With DFT (PBEsol), we obtain for Sn₄PbS₅ (space group No. 139) a compression modulus of 61 GPa.
Calculations on GaInP₂ (space group No. 156) with MACE-MPA-0 (machine-learned potential) yield a compression modulus of 68 GPa.
Calculations on wurtzite zinc monoxide with PW91 yield a compression modulus of 134 GPa. Experimentally, it has a bulk modulus of 143 GPa (hexagonal, 293 K, polycrystal average from single-crystal data).
With DFT (PBE), we obtain for half-Heusler YNiBi (space group F-43m) a compression modulus of 80 GPa.
With PET-OMat-S (machine-learned potential), we obtain for full-Heusler AlFe₂V a compression modulus of 216 GPa.
Calculations on AlGa₄TaTi₄ (space group No. 12) with SevenNet-l3i5 (machine-learned potential) yield a compression modulus of 117 GPa.
With PET-OMat-S (machine-learned potential), we obtain for CsCl-type CuTi a compression modulus of 123 GPa.
Calculations on CoMgO₂ (space group No. 40) with MACE-MPA-0 (machine-learned potential) yield a compression modulus of 107 GPa.
With r2SCAN meta-GGA, we obtain for Al₄P₃N (space group No. 215) a compression modulus of 109 GPa.
With DFT (PBEsol), we obtain for MnAl₂ (space group No. 225) a compression modulus of 82 GPa.
Calculations on HgMg₂SeTe₂ (space group No. 119) with DFT (PBEsol) yield a compression modulus of 41 GPa.
With DFT (PBEsol), we obtain for MgNi2Sn (space group Fm-3m) a compression modulus of 130 GPa.
With SevenNet-l3i5 (machine-learned potential), we obtain for YCu2Er (space group Fm-3m) (on the lattice of YCu2In) a compression modulus of 117 GPa.
With DFT (PBEsol), we obtain for InSc₂Y₃As₆ (space group No. 156) a compression modulus of 84 GPa.
With DFT (PBEsol), we obtain for Al₃PSb₂ (space group No. 156) (in the unit cell of Al₃AsSb₂) a compression modulus of 52 GPa.
Calculations on zinc-blende BP (space group F-43m) with DFT (PBEsol) yield a compression modulus of 169 GPa. In the lab, it shows a bulk modulus of 179 GPa (cubic zinc-blende, single crystal, 300 K, single-crystal synchrotron XRD in diamond anvil cell).
With PET-MAD-S 1.6 (machine-learned potential), we obtain for silver indium ditelluride (space group No. 166) a compression modulus of 49 GPa. As measured, AgInTe2 (I-42d) has a bulk modulus of 34.01 GPa (powder).
Calculations on Hg₂SnSe₂Te (space group No. 71) with MACE-MPA-0 (machine-learned potential) yield a compression modulus of 48 GPa.
With SevenNet-0 (machine-learned potential), we obtain for ScGdTe₂ (space group No. 166) a compression modulus of 59 GPa.
With PET-MAD-S 1.6 (machine-learned potential), we obtain for AlTi₄C₂Sb (space group No. 187) a compression modulus of 138 GPa.
Calculations on SnSiO₄ (space group No. 7) with DFT-LDA yield a compression modulus of 35 GPa.
Calculations on SnAl₂PbO₆ (space group No. 225) with PET-OMat-S (machine-learned potential) yield a compression modulus of 150 GPa.
Calculations on Al₈P₃As₅ (space group No. 8) (46% unlike-species pairs, Cm ordering) with PET-MAD-S 1.6 (machine-learned potential) yield a compression modulus of 72 GPa.
With PET-OMAD-S (machine-learned potential), we obtain for ZnMg₃O₄ (space group No. 123) a compression modulus of 172 GPa.